Calculated properties

| crystal | space group | method | volume [Å³ per atom] | expt. |
|---|---|---|---|---|
| RuAg | R-3m | DFT-PBEsol | 15 | - |
| In₂S₃ | R-3, No. 148 | PET-OMAD-S+D3(BJ) (machine-learned potential) | 22 | In2S3 (R-3c): volume = 21.83 Å³/atom (diffraction) |
| Sc3InN4 | Pm-3m | DFT-r2SCAN | 12 | - |
| TaVP₂O₁₀ | Cm, No. 8 | PET-OMat-S (machine-learned potential) | 13 | - |
| HfCoNiSi₂ | I-4m2, No. 119 | DFT-PBEsol | 13 | - |
| In₉AlGa₂Te₃Se₉ | P31m, No. 157 | PET-MAD-S 1.6+D3(BJ) (machine-learned potential) | 29 | - |
| TaNbW₂As₈ | Cm, No. 8 | DFT-PBEsol | 17 | - |
| Au₄Pb₂P₃Sb | Cm, No. 8 | PET-MAD-S 1.6 (machine-learned potential) | 24 | - |
| Sr₃CaSi₈ | C222, No. 21 | PET-OMAD-S (machine-learned potential) | 22 | - |
| Li₃Ag | Pm-3m, No. 221 | DFT-PBEsol | 16 | - |
| TiSiC₂ | R3m, No. 160 | PET-MAD-S 1.6+D3(BJ) (machine-learned potential) | 12 | - |
| Pb₄SnSe₅ | I4/mmm, No. 139 | PET-OMat-S (machine-learned potential) | 30 | - |